1. orthorhombic CeNi (space group Cmcm, no. 63), uniaxial strain ε = +1% along [010]: DFT (r2SCAN) length of lattice vector a 3.524 angstrom, b-axis lattice constant 11.00 angstrom, lattice parameter c 4.151 angstrom, D$_{calc}$ 8.205 g/cm3, average nearest-neighbor distance 2.752 angstrom, shortest center-to-vertex distance in the Ce coordination polyhedron 2.788 angstrom [measured: CeNi (Cmcm): a = 3.771, b = 10.529, c = 4.366 Å (298 K, synchrotron X-ray powder diffraction, on the paper's own axes)]
2. rhombohedral PtAgF$_{6}$ (space group R$\bar{3}$, no. 148), under 8 GPa pressure: DFT (r2SCAN) length of lattice vector a 4.873 angstrom, lattice parameter c 13.93 angstrom, D$_{calc}$ 7.249 g/cm3, average nearest-neighbor distance 1.958 angstrom, shortest center-to-vertex distance in the Ag coordination polyhedron 2.207 angstrom, maximum distance from Ag to its first-shell neighbors 2.207 angstrom